r²SCAN+rVV10 gives AuAlBr3Cl (P1) a computed band gap E_g of 2.7 eV. HSE06 predicts that C12H10ClIN2 (P-1) has a computed band gap E_g of 2.5 eV. HSE06 predicts that SrGa2Si2 (P-3m1) has a computed band gap E_g of 0.0 eV. HSE06 gives RbAuCl4 (C2/c) a computed band gap E_g of 3.2 eV. When RbAuCl4 (C2/c) is measured, the optical gap is 2.37 eV (layered ABX4 type, monoclinic, powder absorption spectroscopy). HSE06 predicts that Sr2Ca3Bi4 (P2_1/c) has a computed band gap E_g of 0.2 eV. r²SCAN gives ScNiPd (C2/m) a computed band gap E_g of 0.0 eV. HSE06 predicts that Sr2NpMoO6 (P2_1/c) has a computed band gap E_g of 1.5 eV. GW (G0W0 from r²SCAN) predicts that Mg4ZnO5 (C2/m) has a computed band gap E_g of 6.5 eV. GW (G0W0 from r²SCAN) predicts that baddeleyite-type TiO2 has a computed band gap E_g of 3.8 eV. In the lab, TiO2 (phase not stated) shows a band gap of 3.0 eV (298 K). r²SCAN gives KH3F4 (R-3c) a computed band gap E_g of 8.5 eV. HSE06 predicts that CsK3Sb2O5 (Cm) has a computed band gap E_g of 4.1 eV. HSE06 gives K4ThMo4O16 (I4_1/a) a computed band gap E_g of 5.5 eV. HSE06 predicts that NaTlAc2Te4 (P2/m) has a computed band gap E_g of 1.8 eV. r²SCAN predicts that Zr2Ag (I4/mmm) has a computed band gap E_g of 0.0 eV. HSE06 gives CePdAsO (P4/nmm) a computed band gap E_g of 0.0 eV. HSE06 gives Pb2PdCl6 (P2_1/c) a computed band gap E_g of 2.9 eV. HSE06 predicts that TaSBr (F-43m) has a computed band gap E_g of 0.8 eV. HSE06 predicts that LaMgOsO6 (P312) has a computed band gap E_g of 0.7 eV. HSE06 gives Cu2RhCl6 (P-1) a computed band gap E_g of 0.0 eV. r²SCAN+U+rVV10 gives MnVI6 (C2/m) a computed band gap E_g of 0.0 eV. r²SCAN gives Pd12Pt3Zn (P4/mmm) a computed band gap E_g of 0.0 eV. HSE06 predicts that Na4Cu(P3O9)2·4H2O (P-1) has a computed band gap E_g of 4.8 eV. HSE06 predicts that LaSnO (P4/nmm) has a computed band gap E_g of 0.0 eV. r²SCAN predicts that Dy2ReC2 (Pnma) (remark: 4f levels left out) has a computed band gap E_g of 0.0 eV.